compound  symmetry  theory  calculated minimum direct energy gap [eV]  expt.
ScBa2TaO6  P4/mmm  LDA  2.799  ScBa2TaO6 (Fm-3m): band gap = 4.66 eV (powder, diffuse reflectance)